DFT results

According to PBE+D3(BJ), W3MoS8 [#44] (biaxially strained by -2% in the (010) plane) has a hole mass (harmonic mean over directions) of 0.751 m_e, an energy relative to the unstrained cell of 13.83 meV/atom and a mean in-plane stress, positive in tension of -6.428 GPa.
According to SevenNet-l3i5 (machine-learned potential), Ta2AlN3 [#187] (under 4 GPa pressure) has a volume of 10.1 Å³/atom.
According to PBE+D3(BJ), Pb2ZnI6 [#156] has a mean electron effective mass of 0.58 m_e.
According to DFT-PBE, Sr2MoCrO6 [P4/mmm] (+2% biaxial strain in the (001) plane) (remark: not the ground state) has a density of states within about 0.2 eV of the Fermi level of 0.307 states/eV per atom, a spin polarisation near the Fermi level of 8.12 % and a largest spin moment on one atom of 2.287 μB.
According to DFT-PBEsol, TaNb3P4 [#5] (-1.5% [100] uniaxial strain) has an energy relative to the unstrained cell of 4.374 meV/atom and a uniaxial stress, positive in tension of -6.072 GPa.
At the DFT-HSE06 level, Sr2BiTaO6 [#25] (under 4 GPa pressure) shows a calculated band gap of 2.66 eV.
According to DFT-PBEsol, TiCo6Ge6 [#191] has a density of states within about 0.4 eV of the Fermi level of 0.790 states/eV per atom.
At the DFT-r2SCAN level, SrCaTiMnO6 [#47] (biaxially strained by +1.5% in the (001) plane) shows a net magnetic moment of 0.30 μB/atom.
According to vdW-DF-cx, BaCaHf2O6 [#123] (remark: doubtful) has a hole mass (harmonic mean over directions) of 1.250 m_e.
According to DFT-PBEsol, MgAgN [#216] has a volume of 13.5 Å³/atom.
At the rev-vdW-DF2 level, WMoSe2Te2 [#156] (biaxially strained by +1.5% in the (0001) plane) shows a strain normal to the (0001) plane of -0.685 %.
According to MACE-MPA-0 (machine-learned potential), Zr5Te2Se2 [#12] has a bulk modulus of 65 GPa.
At the DFT-PBEsol level, Sn4As3 [#166] shows a formation energy of -0.10 eV/atom.
At the rev-vdW-DF2 level, Sn2OH2 [C2/m] (-0.75% biaxial strain in the (010) plane) (remark: doubtful) shows a mean electron effective mass of 0.68 m_e.
At the DFT-PBEsol level, a sheet of AlSe shows an electron affinity of 3.57 eV.
At the DFT-PBEsol level, a 2D sheet of SnO (uniaxially strained by -0.5% along a shortest lattice vector) shows an electron affinity of 2.52 eV.
At the DFT-PBE level, TmDy2Ni4Si4 [#71] shows a volume of 15.9 Å³/atom.
According to PBE+D3(BJ), LaAlSe3 [#119] has a formation energy of -1.25 eV/atom.
At the DFT-PBE level, TaW [Cmmm] (-3.6% biaxial strain in the (100) plane) shows a lowest optical phonon at the zone centre (negative if imaginary) of 148.3 cm⁻¹.
According to DFT (LDA), InAl2BP4 [#156] (+1.5% [0001] uniaxial strain) has a calculated band gap of 0.15 eV.
According to DFT-PBEsol, RuNiSi4 [#166] has a density of states within about 0.2 eV of the Fermi level of 0.349 states/eV per atom, a shear modulus (Hill average) of 40.71 GPa, a Young's modulus (Hill average) of 112.9 GPa, an elastic constant C11 of 211.8 GPa, an elastic constant C12 of 134.6 GPa and an elastic constant C13 of 137.5 GPa.
According to rev-vdW-DF2, AlB2N3 [#156] (under 3 GPa pressure) has a change in volume of -8.669 %.
At the DFT-PBE level, a 2D sheet of InS (uniaxially strained in-plane by +1.6%, normal to a shortest lattice vector, remaining dimensions unchanged) shows an energy relative to the unstrained cell of 1.065 meV/atom and a uniaxial stress, positive in tension of 0.909 N/m.
At the PW91 level, AlZrTaC3 [#5] shows a density of states within about 0.4 eV of the Fermi level of 0.181 states/eV per atom.
According to DFT-PBEsol, ZnSiO3 [C2/m] has a volume of 9.5 Å³/atom. When ZnSiO3 (C2/c) is measured, the volume is 11.05 Å³/atom (diffraction).
According to HSE06@PBE, a sheet of WMoSeS2Te (+1.6% uniaxial strain along a shortest lattice vector, other dimensions held) has a calculated smallest direct gap of 2.125 eV.
At the MACE-MPA-0+D3(BJ) (machine-learned potential) level, In4SeS3 [#164] (P-3m1 site ordering, fraction of unlike pairs = 17%) shows a formation energy of -0.58 eV/atom.
According to MACE-MPA-0 (machine-learned potential), PtP2 [#205] (at the lattice parameters of PtAs2) has a shear modulus (Hill average) of 83.37 GPa, a Young's modulus (Hill average) of 179.0 GPa, an elastic constant C11 of 192.0 GPa, an elastic constant C12 of 8.94 GPa, an elastic constant C44 of 78.34 GPa and a Poisson's ratio (Hill average) of 0.074.
According to rSCAN, L12 PtNi3 [Pm-3m] (on the lattice of MnNi3) has a net magnetic moment of 0.67 μB/atom. As measured, unstrained PtNi3 (Cu3Au type, Pm-3m) has a saturation moment per atom of 0.415 μB (0 K, ordered state).
According to DFT-PBEsol, KGeI3 [R3m] has a volume of 39.5 Å³/atom.
According to PBE+D3(BJ), Mo2S3Se [#156] has a formation energy of -0.93 eV/atom.
According to DFT-PBEsol, Na6PBi [R-3m] (+2.4% biaxial strain in the (0001) plane) has an energy relative to the unstrained cell of 4.170 meV/atom and a mean in-plane stress, positive in tension of 1.324 GPa.